Calculated properties

Calculations on Cu3PSe4 [Pmn21] with HSE06 yield a calculated VBM–CBM gap of 1.13 eV. As measured, Cu3PSe4 (Pmn21) has a band gap of 1.35 eV (optical band gap). Calculations on ZrHg3SnTe [No. 129] with r2SCAN yield a heat of formation of -0.36 eV atom⁻¹. With r2SCAN, we obtain for LuMgBC2 [No. 119] a calculated VBM–CBM gap of 1.68 eV. Calculations on Mn6P2Se3 [No. 166] with r2SCAN+rVV10 yield a V/N of 17.9 Å³ per atom. Calculations on K2Pb2S3 [No. 15] with HSE06 yield a calculated VBM–CBM gap of 2.45 eV. Calculations on Li2CoSiO4 [P1] with r2SCAN+U yield a magnetic moment of 0.00 μB/atom. With r2SCAN, we obtain for Sr4ZnRe2O12 [No. 166] a V/N of 12.5 Å³ per atom. With r2SCAN, we obtain for InGaIr2S6 [Fdd2] a bulk elastic modulus of 98 GPa. With HSE06, we obtain for Ag2PdBr6 [No. 148] a calculated VBM–CBM gap of 1.20 eV. Calculations on Eu2HIF2 [No. 156] with r2SCAN yield a magnetic moment of 2.33 μB/atom. With r2SCAN, we obtain for BaPd3Ga2 [No. 74] a V/N of 19.2 Å³ per atom. Calculations on Ba2AuN [No. 164] with r2SCAN+rVV10 yield a magnetic moment of 0.00 μB/atom.